Q: What does r2SCAN+U give for orthorhombic copper vanadium fluoride CuVF4 (space group P21212)?
A: The heat of formation is -2.47 eV per atom.

Task: estimate the r²SCAN result for orthorhombic Sn2ZnAu2Cu2Ni2Ba (space group Imm2).
Answer: density 9.42 g/cm³, formation energy with respect to competing phases 52 meV atom⁻¹, atomization energy per atom 3.73 eV per atom and density of states at the Fermi level 0.46 per eV per atom

Q: What does GGA-PBEsol give for tetragonal Ir-Mo-Ga compound Ir2MoGa (space group I4/mmm)?
A: The mean atomic volume is 14.3 Å³ per atom.

Q: What does r²SCAN give for TaNb2O5 (space group R-3)?
A: The mean atomic volume is 12.9 Å³ per atom.

Q: What does r2SCAN+U give for monoclinic copper cobalt fluoride CuCoF3 (space group C2/m)?
A: The maximum atomic magnetic moment μ_max is 2.63 Bohr magnetons, the saturation magnetisation μ_0M_s is 0.00 T and the energy gain of the FM state over the most stable alternative spin configuration is -24 meV per magnetic atom.

Task: estimate the r2SCAN+rVV10 result for TiGeNbTe4 (space group Cm).
Answer: maximum atomic magnetic moment μ_max 0.97 Bohr magnetons, saturation magnetisation μ_0M_s 0.07 T, unsigned degree of spin polarisation at EF 30 % and energy gain of the FM state over the most stable alternative spin configuration 388 meV per magnetic atom

Task: estimate the r²SCAN result for the tetragonal zirconium manganese silicide Zr4MnSi (101) surface (space group P4/mcc).
Answer: γ_surf 1.84 J/m^2

Experiment gives BAsO4 (P3121) a volume of 10.25 Å³/atom (diffraction).
Q: What does r2SCAN+rVV10 give for monoclinic BAsO4 (space group Cc)?
A: The mean atomic volume is 11.5 Å³ per atom.

Task: estimate the GGA-PBEsol result for the orthorhombic tantalum platinum arsenide TaPtAs (112) surface (space group Pnma).
Answer: workfunction 4.59 eV

Task: estimate the r²SCAN result for Ga9As8N (space group P1).
Answer: bulk modulus B 78 GPa

Task: estimate the r2SCAN+rVV10 result for monoclinic GeIrF8 (space group Pc).
Answer: calculated direct band gap 0.39 eV

Task: estimate the r²SCAN result for BaSnMoO6 (space group P-1).
Answer: density 5.56 g/cm³, formation energy with respect to competing phases 72 meV atom⁻¹ and atomization energy per atom 5.50 eV per atom